Computed values

| formula | symmetry | case | lab value | theory | result |
|---|---|---|---|---|---|
| CdZn4Se4S | Imm2 | - | - | TASK | calculated difference between the minimum direct gap and the fundamental gap with the TASK functional 0.00 eV |
| Tb2OCl3 | C2/m | - | - | r2SCAN+rVV10 | K0 45 GPa |
| Y2Hf3N4 | P-3m1 | (10-12) surface | - | DFT-r2SCAN | specific surface energy 1.82 J/m^2 |
| (10-10)-oriented hexagonal NaRh6As4 surface | P-6m2 | - | - | DFT-r2SCAN | specific surface energy 1.36 J/m^2 |
| rhombohedral yttrium oxyfluoride | - | - | band gap 7.2 eV (powder) | DFT-HSE06 | calculated E_gap 6.64 eV |
| orthorhombic K2BeSe2 | Ibam | - | - | DFT-r2SCAN | cell volume per atom 26.7 Å³/atom |
| Li2BaMg10 | Fmmm | (021) surface | - | DFT-r2SCAN | specific surface energy 0.71 J/m^2 |
| (1 0 2)-oriented orthorhombic CuAlSeS surface | I2_12_12_1 | - | - | DFT-r2SCAN | specific surface energy 0.60 J/m^2 |
| rhombohedral YCr(BO3)2 | R-3 | - | - | HSE06 with independent particles, at long wavelengths | static birefringence Δn (HSE06, IPA) 0.072; static refractive index (HSE06, independent-particle approximation) 1.82 |
| monoclinic La4CoIn | C2/m | - | - | r2SCAN+rVV10 | ρ 6.84 g cm⁻³; ΔE vs. competing phases 22 meV/atom; E_coh 4.33 eV/atom; Fermi-level density of states 0.84 per eV per atom |
| (0001)-oriented rhombohedral lead metastannate surface | R-3 | - | - | r2SCAN+rVV10 | IP 5.32 eV |
| ZrCuSiAs-type LaZnAsO | - | - | - | phonons at Γ and the response to a field (r2SCAN) | static dielectric constant used in AMSET 24.1; effective PO phonon energy ħω_PO 34 meV |